Simulation summary

1. tetragonal ZnCoS₂ [No. 115]: rVV10 net moment 0.0 μB per atom
2. trigonal PbMn₂Cl₆ [No. 162], uniaxial strain ε = +2% along [0001]: RS-DDH net moment 1.1 μB per atom
3. tetragonal Ca₂MgSi₂O₇ [No. 113]: SevenNet-0 (machine-learned potential) bulk modulus 84 GPa [observed: bulk modulus 99 GPa (powder, synchrotron X-ray diffraction below about 1.7 GPa)]
4. orthorhombic W₃Mo₄ [No. 42]: r2SCAN volume 16 Å³ per atom
5. gamma-MnO2 [C2/m]: HSE06 (remark: not the ground state) largest spin moment on one atom 2.757 μB [observed: MnO2 (rutile, P42/mnm): ordered moment 2.34 μB (for Mn, neutron scattering)]
6. YbAsO4 [I41/amd], +3% uniaxial strain along [001]: r2SCAN mean electron mass 0.43 electron masses
7. Lu2ZnGe2 [Immm]: HSE06 calculated band gap 0.0 eV
8. AlB2-type MnB2 [P6/mmm], +3.38% shear strain between [1-100] and [0001]: r2SCAN mean distance to the nearest neighbour 1.911 Å, shortest distance from Mn to its first shell of neighbours 2.262 Å, longest distance from Mn to its first shell of neighbours 2.339 Å
9. tetragonal La₂FeO₄ [No. 139]: PBEsol volume 13 Å³ per atom
10. 1T-NbS₂ [No. 164]: PET-OMAD-S (machine-learned potential) (remark: doubtful: it includes the strain energy of another functional's geometry) energy relative to the R3m structure 32.62 meV/atom
11. orthorhombic Ca₂ZnO₃ [No. 71]: r²SCAN+D3(BJ) (remark: doubtful) hole mass (harmonic mean over directions) 1.376 m_e
12. cubic TiNiPb [No. 216], at the lattice parameters of TiPtPb: SCAN net moment 0.0 μB per atom
13. tetragonal Ta₄CoW₅ [No. 123]: PBEsol+DMFT largest lasting moment of a d shell in the paramagnet 0.956 μB, largest instantaneous moment of a d shell 1.661 μB, mass enhancement of the quasiparticles 1.780
14. tetragonal Y₂CoPt [No. 123]: HSE06 (remark: without LO-TO splitting) top optical phonon 189 cm⁻¹
15. trigonal ZrW₄Se₁₀ [No. 164]: r²SCAN-L density of states within about 0.4 eV of the Fermi level 0.451 states/eV per atom
16. rhombohedral ordered InO₃Br₀.₅Cl₀.₅ [No. 160]: HSE06 calculated band gap 4.1 eV
17. FeRh4ZnPb2 [P4/mmm]: PBEsol (remark: without LO-TO splitting) top optical phonon 203 cm⁻¹
18. monoclinic GeIBr [No. 12]: r²SCAN+rVV10 volume 33 Å³ per atom
19. cubic CoFe₇ [No. 225]: r²SCAN+rVV10 net moment 2.7 μB per atom
20. CO2 [P42/mnm]: TASK mean electron mass 2.38 electron masses
21. rhombohedral HgCl₂ [No. 166]: rev-vdW-DF2 shear modulus (Hill average) 4.14 GPa, Young's modulus (Hill average) 11.70 GPa, elastic constant C11 42.38 GPa, elastic constant C12 29.01 GPa, elastic constant C13 13.29 GPa
22. TiAl8 [I4/mmm]: optPBE-vdW density of states within about 0.2 eV of the Fermi level 0.572 states/eV per atom
23. monoclinic FrAgSnCl₂F₄ [No. 5], -0.8% (001) biaxial strain: HSE06 calculated smallest direct gap 4.365 eV
24. monoclinic Pt₃Si, -2% (100) biaxial strain: PBEsol volume 14 Å³ per atom